At the MS-B86bl level, In5Li [P4/mmm] shows an E_f of -0.1 eV atom⁻¹.
According to r²SCAN, C3Nb2Si3W4 [P3m1] has a density of electronic states g(E) within roughly 0.4 eV on either side of the Fermi level of 0.424 states/eV per atom.
At the PBEsol level, AgK3O2Rb2Te [Pmm2] shows an orientationally averaged electronic relative permittivity εr,∞ of 3.483 and a n_avg (long-wavelength limit, mean over directions) of 1.866.
According to LDA, Hf2S (dihafnium sulfide) [P63/mmc] (biaxial ε∥ = -2.4%, (10-10) plane) has a mean atomic volume of 18 Å³ per atom.
According to PBEsol, Mg2Ge2P3Bi [C2] has an E_f of -0.2 eV atom⁻¹.
According to r²SCAN, AsIn2N [P4/mmm] (P = 8 GPa) has a lowest optical-branch frequency at the BZ center (negative for an imaginary mode) of -154.0 cm-1.
According to PBEsol, MgMnPt2 [Cmmm] (remark: doubtful: it relaxed to a cell whose proportions differ from the given one's by over 8%) has a total magnetic moment per atom of 1.1 μB/atom.
According to r²SCAN, RuAl2 [Fddd] (-3% biaxial strain in the (001) plane) has a lattice constant a of 4.565 Å, a lattice parameter b of 7.740 Å, a cell parameter along the c axis of 8.916 Å, a density of 6.537 g/cc, a nearest-neighbor distance averaged over all atoms of 2.559 Å and a shortest Ru nearest-neighbour distance of 2.559 Å. When RuAl2 (orthorhombic TiSi2 type, Fddd) is measured, a = 8.011, b = 4.716, c = 8.788 Å (ceramic, powder XRD, on the paper's own axes). When unstrained RuAl2 (Fddd) is measured, the density is 6.206 g/cm³ (X-ray).
According to HSE06, C6Si5W [C222] has a density of electronic states g(E) within roughly 0.4 eV on either side of the Fermi level of 0.310 states/eV per atom.
According to LDA, CaCoGe2Ru [I-4m2] has an E_f of -0.5 eV atom⁻¹.
According to r²SCAN, ZrV2C [P63/mmc] has an E_f of -0.3 eV atom⁻¹.
At the SOGGA level, NbO6Pb2Zr [R3m] shows an E_f of -2.3 eV atom⁻¹.
At the PBEsol level, ordered Ge0.8Sn0.2 [R3m] (remark: without LO-TO splitting) shows a highest Γ-point phonon frequency of 270 cm-1.
According to r²SCAN+SOC, InZn3 [P63/mmc] has a density of electronic states g(E) within roughly 0.2 eV on either side of the Fermi level of 0.325 states/eV per atom.
At the BLYP level, MgMo2Si2 [P4/mbm] shows a mean atomic volume of 15 Å³ per atom.
According to PBEsol, CuHfRh2 [P4/mmm] (remark: without LO-TO splitting) has a highest Γ-point phonon frequency of 218 cm-1.